Simulation summary

Compound  Symmetry  Case  Method  Remark  Theoretical energy band gap [eV]  observed
Nb3 Pd4 Si4  Immm, No. 71  -  HSE12s  -  0.0  -
ZnIn2Se4  R3m  +3% biaxial strain in the (0001) plane  r2SCAN+D3(BJ)  -  0.3  unstrained ZnIn2Se4 (phase not stated): band gap 1.82 eV (one of three discrepant reported values)
Al3 Mg1 Rh4  Cmmm, No. 65  +1.5% biaxial strain in the (001) plane  r²SCAN  -  0.0  -
ordered WTe1.75Se0.25  Cm, No. 8  -  HSE06@PBE  -  1.2  -
2H β-gallium selenide  -  +0.5% uniaxial strain along [0001]  HSE06+D3  -  2.0  unstrained GaSe (P63/mmc): band gap 2.0 eV
Ag3PO4  P-43n  -0.8% uniaxial strain along [001]  sX-LDA  -  1.9  -
bcc hafnium  -  -  HSE06  -  0.0  Hf (hcp, P63/mmc): band gap 0 eV (a metal, no gap)
Pt3Se  Cmcm  at 12 GPa  HSE06  doubtful: it relaxed to a cell whose proportions differ from the given one's by over 8%  0.0  -
PbS2  P4/nmm  on the lattice of NpS2  HSE06  -  0.0  -
Nb1 S1 Se1  R3m, No. 160  -  HSE06+D3(BJ)  -  0.0  -
F3 Ge3 O4 Sb1  R3, No. 146  on the lattice of Ge3PO4F3  optPBE-vdW  -  2.4  -
Sn2SeTe  -  sheet, +1% biaxial strain in its plane  HSE12s  -  1.3  -
La3 Mg1 N1  Pmmm, No. 47  -1% biaxial strain in the (010) plane  r²SCAN  -  0.0  -
As1 B4 Ga1 Sb4  Cm, No. 8  -1.2% biaxial strain in the (001) plane  HSE06  -  0.5  -
Li2 O8 Ti3 Zn1  P2_13, No. 198  -  HSE06  -  4.9  -
C6H10Cl4N4Pd  P-1, No. 2  at 1.5 GPa  DD-RSH-CAM  -  5.8  -
ordered Cd0.25Zn0.75Se0.125S0.125Te0.75  Cm, No. 8  -  HSE06  -  1.7  -
Hf1 O6 Pb1 Sr2  R3, No. 146  -  PBEsol  -  2.5  -
La3 Ru1 Sn1  Pm-3m, No. 221  at 2 GPa  r²SCAN  -  0.0  -
Co3 Mn2 Ni1 Pd2  P-4m2, No. 115  -  r²SCAN  -  0.0  -
ordered Bi2Te2Se0.5S0.5  P2/m, No. 10  -2.25% uniaxial strain along [010]  r2SCAN+D3(BJ)  -  0.6  -
Ag1 Cu1 Sc2 Te4  Ima2, No. 46  -  r2SCAN0  -  1.9  -
C3 N6 Y2  C2/m, No. 12  +2% uniaxial strain along [010]  HSE06  -  3.7  -
ordered BaZr0.75Ti0.25O3  P4/mmm, No. 123  at 8 GPa  LDA  -  1.9  -
Cu1 Li1 P2 Sr2  Pmm2, No. 25  -  SCAN+rVV10  doubtful: the gap is so narrow that the bands may be crossed or inverted  0.1  -
Fe1 N1 Ti2  R-3m, No. 166  -  optB88-vdW  -  0.0  -
InGaZnO4  R3m  -  B3LYP  -  3.3  InGaZnO4 (R-3m): band gap 3.5 eV (single crystal)
TiFe2Cd  P4/mmm  -  PBEsol+DMFT  -  0.0  -
ordered Cd0.75Zn0.25Se  P-43m, No. 215  -  DD-r2SCANH  -  1.9  -
Al1 Fe1 Ge1  I4mm, No. 107  -  r²SCAN  -  0.0  -
Ga4 S7 Sn1  Pc, No. 7  -  GLLB-SC  -  3.7  band gap 3.1 eV (monoclinic)
HfPd6Al  Cmmm  Cmmm order  HSE06  -  0.0  -